Computed values

According to GGA-PBEsol, ZrSnO₄ in Cmmm, No. 65 has a cell volume per atom of 12.5 A^3/atom.
At the GGA-PBE level, Pb₂CGe in P4̄m2, No. 115 shows a formation energy per atom of 1.03 eV per atom.
At the GGA-PBEsol level, ordered Ba₀.₅Ca₀.₅TiO₃ in P4/mmm, No. 123 (+1.5% equibiaxial strain in (001)) shows an a of 3.967 angstrom, a cell length c of 7.732 angstrom, a volumetric mass density of 5.038 g/cc, a mean nearest-neighbor separation of 2.106 angstrom, a minimum first-shell coordination distance d_min of Ti of 1.878 angstrom and a longest Ti–X distance (X = first-shell neighbor) of 1.988 angstrom.
At the HSE level, chalcopyrite copper gallium selenide in I4̄2d, No. 122 (-0.5% [001] uniaxial strain) shows a computed electronic band gap of 1.36 eV. Measurements on unstrained CuGaSe2 (chalcopyrite, I-42d) find a band gap of 1.68 eV.
At the GGA-PBE level, Pb₅Sn₂S₅Se₂ in R3m, No. 160 shows an a of 4.258 angstrom, a cell length c of 73.05 angstrom, a volumetric mass density of 6.913 g/cc, a mean nearest-neighbor separation of 2.998 angstrom, a minimum first-shell coordination distance d_min of S of 2.940 angstrom and a longest S–X distance (X = first-shell neighbor) of 3.017 angstrom.
At the WC level, Mn2Fe2PtNi3 in Amm2 (+1% uniaxial strain along [100], other dimensions held) shows a magnetization M of 1.79 μB per atom.
At the optB88-vdW level, ordered In₀.₅Ga₀.₅As₀.₅Sb₀.₅ in I4̄m2, No. 119 (remark: doubtful: it includes the strain energy of another functional's geometry) shows an energy difference ΔE with respect to the Pmm2 ordered configuration of 3.755 meV/atom.
According to GGA-PBE, thortveitite-type manganese(II) pyrophosphate (-0.5% equibiaxial strain in (100)) has a magnetization M of 0.91 μB per atom.
At the GGA-PBEsol level, TiSi in Cmmm (-3.6% uniaxial strain along [001]) shows a longest Si–X distance (X = first-shell neighbor) of 2.784 angstrom and a mean transverse normal strain of 1.500 %.
According to HSE06@PBE, Cs2Se3 in Cmc21 has a computed lowest direct band-gap energy E_dir of 1.552 eV.
At the GGA-PBEsol level, HfW2Mo3N6 in P-3m1 (at 4 GPa) shows a cell volume per atom of 10.0 A^3/atom.
According to TASK, ordered Al₀.₅Ga₀.₅N in P3m1, No. 156 (-0.5% [11̄00] uniaxial strain) has an electron effective mass m* of 0.25 m_0.
At the HSE06@PBE level, Ba3ZrSn2O9 in P4/mmm (at 8 GPa) shows a computed lowest direct band-gap energy E_dir of 4.008 eV.
At the GFN1-xTB (tight binding) level, ordered WS₁.₂₅Se₀.₇₅ in P3m1, No. 156 (-0.5% equibiaxial strain in (0001)) shows a computed electronic band gap of 1.16 eV.
According to DFT-LDA, ordered CdS₀.₄Se₀.₂Te₀.₄ in R3m, No. 160 (remark: doubtful: it includes the strain energy of another functional's geometry) has a formation energy per atom of -0.45 eV per atom.
According to GGA-PBEsol, defect chalcopyrite HgAl₂Se₄ (biaxially strained by +3% in the (110) plane, cell otherwise fixed) has a strain energy Es of 11.70 meV/atom and an avg. in-plane stress (+ = tension) of 2.354 GPa.
According to GGA-PBEsol, BaSe₃ (barium triselenide) in P4̄2₁m, No. 113 (-3% [100] uniaxial strain) (remark: doubtful) has a static εr of 16.2.
At the GGA-PBE level, MnCoPtPd in Pmm2, No. 25 (-1.5% [100] uniaxial strain) shows a longest Mn–X distance (X = first-shell neighbor) of 2.784 angstrom and a mean transverse normal strain of 0.398 %.
According to DFT-LDA, stannite copper cadmium germanium selenide (biaxially strained by -3.6% in the (001) plane, cell otherwise fixed) (remark: doubtful: the gap is so narrow that the bands may be crossed or inverted) has a computed lowest direct band-gap energy E_dir of 0.054 eV. In the lab, unstrained Cu2CdGeSe4 (α, stannite type, I-42m) shows a band gap of 1.2 eV.
At the r²SCAN level, HfSnO4 in Pmma (-4.5% biaxial strain in the (100) plane) shows an a of 4.126 angstrom, a b lattice parameter of 6.166 angstrom, a cell length c of 9.023 angstrom, a volumetric mass density of 5.225 g/cc, a mean nearest-neighbor separation of 1.918 angstrom and a minimum first-shell coordination distance d_min of Sn of 1.871 angstrom.
At the PET-OMat-S (machine-learned potential) level, ScSr₂VO₆ in P4/mmm, No. 123 shows a lowest ω_opt(Γ) (< 0 if imaginary) of -374.3 cm⁻¹.
At the PET-MAD-S 1.6 (machine-learned potential) level, TaRuCN in P4/mmm, No. 123 shows a formation energy per atom of -0.17 eV per atom.
According to r²SCAN, Pb2Zn2SSe3 in Pm has an average Pb-site bond length (4 nearest neighbors) of 2.966 angstrom.
According to PBE+D4, perovskite KMgF3 in Pm-3m (+3% uniaxial strain along [110]) has a computed lowest direct band-gap energy E_dir of 6.993 eV.
At the GGA-PBE level, PbSi₃Ge₄ in Amm2, No. 38 (under +2.25% shear between [001] and [010]) shows a strain energy Es of 1.515 meV/atom and a τ of 0.896 GPa.
At the GGA-PBE level, Pb₂BiTaO₆ in R3̄, No. 148 (-2% [112̄0] uniaxial strain) shows an a of 6.168 angstrom, a cell length c of 14.29 angstrom, a volumetric mass density of 9.675 g/cc, a mean nearest-neighbor separation of 2.151 angstrom, a minimum first-shell coordination distance d_min of O of 2.006 angstrom and a longest O–X distance (X = first-shell neighbor) of 2.022 angstrom.
At the PET-OMat-S (machine-learned potential) level, SiO₂ (silicon dioxide) in Cc, No. 9 (+1% [010] uniaxial strain) shows a cell volume per atom of 15.9 A^3/atom. Measurements on unstrained SiO2 (Cc) find a volume of 14.74 Å³/atom (diffraction).
At the HSE06+D3(BJ) level, MgCdHF₃ in Cmcm, No. 63 (+0.5% equibiaxial strain in (001)) shows a computed lowest direct band-gap energy E_dir of 6.343 eV.
According to r2SCAN+rVV10, NbSnReWS₈ in Pmm2, No. 25 has a density of states within about 0.4 eV of the Fermi energy of 0.324 states/eV per atom.
According to r²SCAN, BaSrTiNbO₆ in F4̄3m, No. 216 has a volumetric mass density of 5.921 g/cc, a mean nearest-neighbor separation of 2.169 angstrom, an a of 8.031 angstrom and an average Ti-site bond length (6 nearest neighbors) of 2.000 angstrom.
According to PBE+D3(BJ), CdI2-type magnesium bromide has a Hill-averaged shear modulus GH of 11.36 GPa, a Hill-averaged Young's modulus of 28.60 GPa, an elastic constant C11 of 61.01 GPa, an elastic constant C12 of 16.54 GPa and an elastic constant C13 of 6.55 GPa.
According to DFT-LDA, zinc-blende indium(III) nitride (-1% [111] uniaxial strain) (remark: without LO-TO splitting) has a top zone-centre optical mode of 473 cm⁻¹. Experimentally, InN (F-43m) has a highest zone-centre phonon of 457 cm⁻¹ (film, Raman scattering).